Simulation summary

Crystal  Space group  Case  Functional  Volume per atom [Å³/atom]  experiment
rhombohedral SnGeSi12  R3m, rhombohedral  -1.5% biaxial strain in the (0001) plane  PET-MAD-S 1.6 (machine-learned potential)  20.8  -
Ta2GeSn  P3m1  -  rVV10  23.5  -
Fe3Co2Mn  P-3m1  -  GGA-PBE  11.5  -
InGaAl2N4  Cm  -  PET-MAD-S 1.6 (machine-learned potential)  11.8  -
tetragonal RuIn3 intermetallic  P42/mnm, tetragonal  +3% uniaxial strain along [001]  GGA-PBEsol  22.3  -
rhombohedral NbLiO3  R3c, rhombohedral  +2.4% biaxial strain in the (10-10) plane  PET-OMAD-S (machine-learned potential)  10.9  unstrained NbLiO3 (R3c): volume = 10.62 Å³/atom (300 K, diffraction)
tetragonal CuBa2TeSe6  I4/m, tetragonal  at 0.5 GPa  r²SCAN  28.4  -
tetragonal Ti2Rh3Co3 intermetallic  P-4m2, tetragonal  +1% biaxial strain in the (001) plane  CHGNet 0.3.0 (machine-learned potential)  13.2  -